{"compound": "ordered Mg0.25Cd0.5Zn0.25Te", "space_group": "I-4", "method": "HSE", "calculated smallest valence-to-conduction band gap at the same k-point [eV]": 2.066}
{"compound": "ordered LiCl0.5Br0.5", "space_group": "R-3m", "method": "HSE", "calculated smallest valence-to-conduction band gap at the same k-point [eV]": 6.358}
{"compound": "ordered Mg0.5Zn0.5S0.75Te0.25", "space_group": "R3m", "system": "(0001) biaxial strain, ε = +1.5%", "method": "HSE", "calculated smallest valence-to-conduction band gap at the same k-point [eV]": 1.318, "strain energy per atom [meV/atom]": 3.524, "⟨σ_∥⟩ (tension positive) [GPa]": 1.560}
{"compound": "ordered Mg0.5Zn0.5O", "space_group": "P3m1", "system": "uniaxially strained by +4.5% along [0001]", "method": "r2SCAN+D3(BJ)", "calculated smallest valence-to-conduction band gap at the same k-point [eV]": 2.194, "measured": "Mg0.5Zn0.5O (alloy, P63mc): band gap = 4.5 eV (film)"}
{"compound": "AuCa2P", "space_group": "R3m", "method": "optB88-vdW", "calculated smallest valence-to-conduction band gap at the same k-point [eV]": 0.533}
{"compound": "K2NiF4-type rubidium tetrafluorozincate", "method": "GW (G0W0 from HSE06)", "calculated smallest valence-to-conduction band gap at the same k-point [eV]": 9.849}
{"compound": "ordered BaSe0.25Te0.75", "space_group": "Pmmm", "system": "ε_biax = -2.4% in the (001) plane, all other strains zero", "method": "r2SCANh", "calculated smallest valence-to-conduction band gap at the same k-point [eV]": 2.358}
{"compound": "ZnBeS2", "space_group": "P-4m2", "system": "(001) biaxial strain, ε = -3%", "method": "PBE0", "calculated smallest valence-to-conduction band gap at the same k-point [eV]": 5.027}
{"compound": "ordered Cs0.5Rb0.5AuF4", "space_group": "Imm2", "method": "HISS+SOC", "calculated smallest valence-to-conduction band gap at the same k-point [eV]": 5.989}
{"compound": "Cs3As (tricesium arsenide)", "space_group": "Fm-3m", "method": "HSE", "calculated smallest valence-to-conduction band gap at the same k-point [eV]": 1.683}
{"compound": "Ga2InTeSe2", "space_group": "P3m1", "system": "(0001) biaxial strain, ε = +2.4%", "method": "HSE06+D3(BJ)", "calculated smallest valence-to-conduction band gap at the same k-point [eV]": 0.459, "strain energy per atom [meV/atom]": 9.371, "⟨σ_∥⟩ (tension positive) [GPa]": 2.244}
{"compound": "AuLaSe2", "space_group": "C2/m", "method": "M05-2X", "calculated smallest valence-to-conduction band gap at the same k-point [eV]": 4.474}
{"compound": "GaAlN2", "space_group": "Pmc21", "system": "-2% biaxial strain in the (001) plane", "method": "TASK", "calculated smallest valence-to-conduction band gap at the same k-point [eV]": 4.495}
{"compound": "BiLaLi2Te4", "space_group": "P2/m", "method": "HISS+SOC", "calculated smallest valence-to-conduction band gap at the same k-point [eV]": 1.391, "directional harmonic mean hole mass ⟨1/m_h*⟩⁻¹ [mₑ]": 0.254}
{"compound": "GaAgSe2O8", "space_group": "C2/m", "system": "(001) biaxial strain, ε = -2%", "method": "HSEsol", "calculated smallest valence-to-conduction band gap at the same k-point [eV]": 3.488}
{"compound": "B20 RuGe", "space_group": "P213", "system": "+2% uniaxial strain along [111], other dimensions held", "method": "evGW@r2SCAN", "remark": "doubtful", "calculated smallest valence-to-conduction band gap at the same k-point [eV]": 0.431, "measured": "unstrained RuGe (B20 cubic, P213): band gap = 0.15 eV (ceramic, electrical resistivity)"}
{"compound": "Sn2Pb3SeTe4", "space_group": "I4mm", "method": "HSE", "calculated smallest valence-to-conduction band gap at the same k-point [eV]": 0.543}
{"compound": "BaTa2O6", "space_group": "P-31m", "method": "BLYP", "calculated smallest valence-to-conduction band gap at the same k-point [eV]": 4.229, "measured": "BaTa2O6 (tetragonal, P4/mbm): band gap = 3.8 eV"}
{"compound": "SnHgAgCuS4", "space_group": "I-4", "system": "ε_biax = +2.25% in the (001) plane, all other strains zero", "method": "HSE", "calculated smallest valence-to-conduction band gap at the same k-point [eV]": 0.784, "strain energy per atom [meV/atom]": 8.786, "⟨σ_∥⟩ (tension positive) [GPa]": 2.757}
{"compound": "ordered Sr0.8Ca0.2S", "space_group": "I4/mmm", "method": "HSE", "calculated smallest valence-to-conduction band gap at the same k-point [eV]": 3.498}
{"compound": "SiSSe", "space_group": "Ima2", "system": "-1% biaxial strain in the (010) plane", "method": "r2SCAN+rVV10", "calculated smallest valence-to-conduction band gap at the same k-point [eV]": 2.795}
{"compound": "SrAu2O2", "space_group": "I41/amd", "method": "HSE", "calculated smallest valence-to-conduction band gap at the same k-point [eV]": 2.377}
{"compound": "AlSc3O6", "space_group": "P-3m1", "method": "revM11", "calculated smallest valence-to-conduction band gap at the same k-point [eV]": 10.80}
{"compound": "pyrite-type GeN2", "method": "DD-r2SCANH", "calculated smallest valence-to-conduction band gap at the same k-point [eV]": 4.484}